formula	symmetry	system	functional	remark	result	experiment
SiAsS	P-1	-	rVV10	without LO-TO splitting	highest phonon wavenumber at q = 0 (without LO–TO splitting) 502 cm⁻¹	-
half-Heusler MgCuSb	F-43m	on the lattice of MgRhSb	r2SCAN meta-GGA	-	avg. NN distance r<sub>NN</sub> 2.685 Å; average Cu-site bond length (8 nearest neighbors) 2.685 Å	-
Li<sub>3</sub>N (lithium nitride)	Pm-3m	+1.5% uniaxial strain along [001]	r2SCAN meta-GGA	-	E<sub>strained</sub> − E<sub>unstrained</sub> 0.536 meV per atom; uniaxial tensile stress (negative in compression) 1.655 GPa	-
Cs<sub>3</sub>KAu<sub>2</sub>P<sub>2</sub> (cesium potassium gold phosphide)	Pm	on the lattice of Cs3KAg2P2	HSE06 hybrid DFT	-	calculated minimum vertical band gap 1.364 eV	-
Nb<sub>2</sub>ZrSe<sub>4</sub>Te<sub>2</sub>	P3m1	-	r2SCAN+rVV10+SOC	-	mean density of states in a window of roughly ±0.2 eV centred on E<sub>F</sub> 0.604 states/eV per atom	-
Zr<sub>2</sub>AuAs<sub>4</sub> (zirconium gold arsenide)	P-4m2	-	DFT-LDA	-	mean density of states in a window of roughly ±0.2 eV centred on E<sub>F</sub> 0.256 states/eV per atom	-
KSnBr3	R3c	-	r2SCAN meta-GGA	-	static dielectric constant 10.7	-
BaCaAuSb (barium calcium gold antimonide)	F-43m	-	DFT (PBEsol)	doubtful	static dielectric constant 44.1	-
ZrS<sub>2</sub> (zirconium sulfide)	P6<sub>3</sub>mc	+2% uniaxial strain along [11-20]	rVV10	-	calculated band gap 0.92 eV	unstrained ZrS2 (P-3m1): band gap 1.82 eV
L12 Pt3Ag	Pm-3m	-0.8% uniaxial strain along [001]	WC	doubtful	mean density of states in a window of roughly ±0.2 eV centred on E<sub>F</sub> 0.940 states/eV per atom	-
Pb<sub>3</sub>Mg<sub>2</sub>S<sub>3</sub>Se<sub>2</sub>	R-3m	-	r2SCAN meta-GGA	-	V/N 24.1 Å^3/atom	-
NiTe<sub>2</sub> (nickel telluride)	Pnnm	-	HSE06 hybrid DFT	-	calculated band gap 0.00 eV	NiTe2 (P-3m1): band gap 0 eV (a metal, no gap)
LaCoP	I41md	-0.8% biaxial strain in the (001) plane	PET-OMat-S (machine-learned potential)	-	V/N 18.8 Å^3/atom	-
MgPbF6	R-3	-	DD-RSH-CAM	-	calculated minimum vertical band gap 9.378 eV	-
Li<sub>2</sub>Sr<sub>2</sub>PBi	P-6m2	-	DD-r2SCANH	-	calculated minimum vertical band gap 1.764 eV	-
VCs<sub>2</sub>I<sub>3</sub>F	Immm	+3% uniaxial strain along [010]	HSE06 hybrid DFT	-	V/N 38.3 Å^3/atom	-
CaIrAs (calcium iridium arsenide)	P-6m2	-	DFT (PBEsol)	-	V/N 20.7 Å^3/atom	-
NaCdSb (sodium cadmium antimonide)	P4/nmm	on the lattice of NaMgSb	DFT (PBEsol)	doubtful: the gap is so narrow that the bands may be crossed or inverted	calculated band gap 0.11 eV	-
CsPbInCl<sub>6</sub> (cesium lead indium chloride)	P312	-1.6% uniaxial strain along [11-20]	MS1	-	calculated band gap 3.88 eV	-
Ba<sub>4</sub>AgAu<sub>3</sub>Sb<sub>4</sub> (barium silver gold antimonide)	C2	-	MS-PBEl	doubtful: it includes the strain energy of another functional's geometry	BaAgSb–BaAuSb mixing energy (I41md endmembers as reference) 1.133 meV per atom	-
AlN	R3m	-0.8% uniaxial strain along [0001]	DSH	-	calculated minimum vertical band gap 6.466 eV	AlN (F-43m): smallest direct gap 5.93 eV (film, spectroscopic ellipsometry)
ZrZn<sub>2</sub>Si (zirconium zinc silicide)	P4/mmm	-	r2SCAN meta-GGA	-	electrical resistivity at 300 K 10.0 uOhm cm	-
RaLi<sub>2</sub>GeSe<sub>4</sub>	I-42m	-0.8% biaxial strain in the (001) plane	B3PW91	-	V/N 26.9 Å^3/atom	-
Ga<sub>2</sub>BeSiN<sub>4</sub>	I-42m	-	HSE06+BSE	-	real part of the complex refractive index at 589 nm with excitonic effects 2.289	-